Computed values

CsInSe2 (C2/c, no. 15) was studied in PBEsol, where its static dielectric constant equals 9.8.

Within PBEsol, CsKBrI (R3m) (+1% uniaxial strain along [0001]) is found to have a static dielectric constant of 5.7.

Within r2SCAN, Mg2GeO4 (magnesium orthogermanate) (P-3m1, no. 164) (cell parameters taken from Mg2SiO4) is found to have a static dielectric constant of 7.3.

BeMgZn2S4 (P-42m, no. 111) ((100) plane strained biaxially by -1.5%, remaining dimensions unchanged) was studied in r2SCAN, where its static dielectric constant equals 7.6.

Within r2SCAN, NaZnAsO4 (I-4) is found to have a static dielectric constant of 6.7.

ordered CsSr0.5Ca0.5As (P-4m2, no. 115) was studied in PBEsol (remark: doubtful), where its static dielectric constant equals 13.7.

β-Ga2Se3 (Cc) (+1.5% biaxial strain in the (010) plane) was studied in PBEsol (remark: doubtful), where its static dielectric constant equals 12.4.

Within r2SCAN, Mg2Zn3CdSe2Te4 (C2) is found to have a static dielectric constant of 9.4.

Within r2SCAN, Ca3LaY3O9 (R3) is found to have a static dielectric constant of 16.9.

BaCdOSe (P63mc) (-0.75% biaxial strain in the (0001) plane) was studied in r2SCAN+D4, where its static dielectric constant equals 10.7.

NaYSeTe (I2_12_12_1, no. 24) ((001) plane strained biaxially by +1.6%, remaining dimensions unchanged) was studied in r2SCAN, where its static dielectric constant equals 10.4.

ordered Mg0.25Cd0.25Zn0.5S (I-42m, no. 121) (uniaxial [110] strain of +0.75%) was studied in PBEsol, where its static dielectric constant equals 8.6.

Within PBEsol, Sr5N2S2 (C2/m) (remark: doubtful) is found to have a static dielectric constant of 17.6.

Within PBEsol, vacancy-ordered double perovskite Cs2ZrBr6 (Fm-3m) is found to have a static dielectric constant of 7.8.

Within PBEsol, RbLuO2 (P6_3/mmc, no. 194) is found to have a static dielectric constant of 14.8.

Within r2SCAN+D3(BJ), hexagonal germanium oxide (+3% isotropic strain within the (0001) plane) is found to have a static dielectric constant of 5.9. When unstrained GeO2 (phase not stated) is measured, the static permittivity is 7.44 (in the basal plane, 298 K, infrared).

AgTaO3 (silver tantalate) (C2/m, no. 12) (+1.6% isotropic strain within the (010) plane) was studied in r2SCAN, where its static dielectric constant equals 15.9. Experiment gives unstrained AgTaO3 (R3c) a static permittivity of 150 (powder, dielectric measurement at 1 MHz).

Li2Na2ZrS3Se (P1, no. 1) was studied in PBEsol (remark: doubtful: it relaxed to a cell whose proportions differ from the given one's by over 8%), where its static dielectric constant equals 7.0.

Within PBEsol, ordered Ba0.5Sr0.5IBr (Pmn2_1, no. 31) is found to have a static dielectric constant of 10.6.

Cu3TaSe3Te (R3m, no. 160) was studied in PBEsol, where its static dielectric constant equals 8.4.

TaSbO5 (P4/n, no. 85) was studied in r2SCAN, where its static dielectric constant equals 19.2.

MgBeCd4Se2Te4 (C2) (-1% uniaxial strain along [010]) was studied in r2SCAN, where its static dielectric constant equals 9.9.

Within r2SCAN, Rb2AuCuSe2 (C2/m, no. 12) is found to have a static dielectric constant of 7.3.

Within r2SCAN, ordered In0.4Ga0.2Al0.4N (R3m, no. 160) (uniaxial [1-100] strain of +1%) (remark: doubtful) is found to have a static dielectric constant of 10.4.